DFT results

## Pt$_6$AgAu [P4/mmm, tetragonal]
PET-OMat-S (machine-learned potential) results
cell volume per atom: 16.1 Å³ per atom

## NaMgBiI6 [P312]
DFT-r2SCAN results
cell volume per atom: 40.1 Å³ per atom

## La$_4$Sc$_4$Ge$_4$CN [Cmmm, orthorhombic], ε_[100] = +2.4%, uniaxial
DFT-PBEsol results
cell volume per atom: 22.2 Å³ per atom

## Mg$_3$Y$_2$Co$_2$ [Cmmm, orthorhombic]
PET-OMat-S (machine-learned potential) results
cell volume per atom: 21.7 Å³ per atom

## Nb$_2$Co$_3$Cu [R-3m, rhombohedral], (10-10) in-plane biaxial strain of +2%
DFT-r2SCAN results
cell volume per atom: 13.0 Å³ per atom

## CO$_2$ [Pbcn, orthorhombic], P = 2 GPa
r2SCAN+D3(BJ) results
cell volume per atom: 12.3 Å³ per atom
measured: CO2 (Pa-3) at ambient pressure: volume 14.82 Å³/atom (150 K, diffraction)

## Sr$_2$ZrBiO$_6$ [P2$_1$/c, monoclinic], ε_[010] = +0.75%, uniaxial
DFT-PBEsol results
cell volume per atom: 14.6 Å³ per atom

## MgIn$_2$O$_4$ [Cmce, orthorhombic]
DFT-PBEsol results
cell volume per atom: 12.3 Å³ per atom